{"formula": "GeSi5", "sg": "P3m1, #156", "case": "(0001) plane strained biaxially by +1.5%", "xc": "DFT-PBEsol", "strain normal to the (0001) plane [%]": -0.629}
{"formula": "HCrO2", "sg": "Pnma", "xc": "DFT (LDA)", "net magnetic moment [μB per atom]": 0.8}
{"formula": "CrMoO6", "sg": "P4/mmm, #123", "xc": "DFT-PBEsol", "density [g/cm³]": 4.007, "mean distance to the nearest neighbour [Å]": 1.828, "lattice constant a [Å]": 3.708, "lattice constant c [Å]": 7.353, "mean distance from the Cr site to its 6 nearest neighbours [Å]": 1.830}
{"formula": "SrMg2PAs", "sg": "P4mm", "xc": "HSE03", "calculated band gap [eV]": 2.1}
{"formula": "NiZr2", "sg": "I4/mcm, #140", "case": "3 GPa", "xc": "DFT-PBEsol", "volume [Å³ per atom]": 17, "experiment": "NiZr2 (I4/mcm) at ambient pressure: volume 18.47 Å³/atom (diffraction)"}
{"formula": "Se4SnZr", "case": "two-dimensional structure", "xc": "PBE+SOC", "density of states within about 0.2 eV of the Fermi level [states/eV per atom]": 0.197}
{"formula": "yttrium oxide", "sg": "R-3c, #167", "xc": "SevenNet-l3i5+D3(BJ) (machine-learned potential)", "formation energy [eV per atom]": -3.6, "experiment": "Y2O3 (Ia-3): formation enthalpy -1905.3 kJ/mol, or -3.9494 eV/atom (298 K)"}
{"formula": "cubic rubidium magnesium fluoride", "xc": "vdW-DF", "remark": "without LO-TO splitting", "highest zone-center phonon frequency [cm⁻¹]": 378}